Simulation summary

Task: estimate the PBEsol result for Mn2Rh5Cu (I4/mmm) (at 8 GPa) (remark: not the ground state).
Answer: net magnetic moment μ 0.0 μ_B/atom

Q: What does PBEsol give for Mn₃Pt (P-4m2)?
A: The atomic volume is 13 A^3/atom.
When Mn3Pt (Pm-3m) is measured, the volume is 14.08 Å³/atom (diffraction).

Q: What does LDA give for rock-salt HfN (Fm-3m)?
A: The formation energy is -2.1 eV per atom.
In the lab, HfN (Fm-3m) shows a formation enthalpy of -374 kJ/mol (298 K).

Q: What does HSE06 give for Sr₂SbI (R-3m)?
A: The Debye temperature from elastic constants is 169.2 K.

Q: What does LDA give for YCuPb (P63/mmc)?
A: The calculated band gap is 0.0 eV.

Task: estimate the r2SCAN result for Au₈Ag₃ (C2/m).
Answer: a-axis length 9.241 Å, lattice constant b 4.098 Å, c-axis lattice parameter 10.50 Å, density 16.42 g/cm3, average nearest-neighbour interatomic distance 2.902 Å and angle β between the conventional lattice vectors a and c 104.9 degrees

Q: What does PBEsol give for PdSn₃ (Cmce) (biaxial ε_∥ = +3%, (100) plane)?
A: The calculated band gap is 0.0 eV.

Q: What does r²SCAN+rVV10 give for Pt₃S₂Se₂Te₂ (P3m1) (uniaxial [11-20] strain of +1.5%)?
A: The calculated band gap is 0.0 eV.

Task: estimate the WC result for CuNbO₃ (P2₁/c) (remark: doubtful: it includes the strain energy of another functional's geometry).
Answer: formation energy -2.0 eV per atom

Task: estimate the r²SCAN+rVV10 result for CaPdO₃ (P6₃mc) (remark: doubtful).
Answer: conduction-band effective mass 2.47 m0

Task: estimate the rVV10 result for Sb₂Se₂Te (R-3m) (uniaxial [0001] strain of -1%).
Answer: atomic volume 30 A^3/atom
Experiment gives unstrained Sb2Se2Te (R3m) a volume of 28.79 Å³/atom (diffraction).

Q: What does SevenNet-0 (machine-learned potential) give for Er2Pt2In (P4/mbm)?
A: The formation energy is -1.1 eV per atom.

Task: estimate the r2SCAN result for tungsten hemiboride (I4/mcm) (under +3.6% shear between [001] and [100]).
Answer: average nearest-neighbour interatomic distance 2.351 Å, shortest center-to-vertex distance in the B coordination polyhedron 2.351 Å and maximum first-shell bond length around boron 2.415 Å

Task: estimate the LAK result for InSiO3 (P-31m).
Answer: calculated band gap 2.6 eV

Task: estimate the HSE06+D3 result for AlIn₃Br₁₂ (C2) (biaxial ε_∥ = +2.4%, (100) plane).
Answer: a-axis length 13.16 Å, lattice constant b 11.87 Å, c-axis lattice parameter 6.845 Å, density 4.199 g/cm3, average nearest-neighbour interatomic distance 2.619 Å and shortest center-to-vertex distance in the In coordination polyhedron 2.688 Å

Task: estimate the r2SCAN result for yttrium ruthenate pyrochlore (uniaxial [001] strain of -0.5%).
Answer: density of states within about 0.4 eV of the Fermi energy 0.241 states/eV per atom, degree of spin polarisation around E_F -94.16 %, maximum local spin moment 1.604 μ_B, strain energy E_s 0.282 meV atom⁻¹ and uniaxial stress σ (positive in tension) -1.262 GPa
When unstrained Y2Ru2O7 (cubic pyrochlore, Fd-3m) is measured, the ordered moment is 1.36 μB (for Ru, neutron powder diffraction).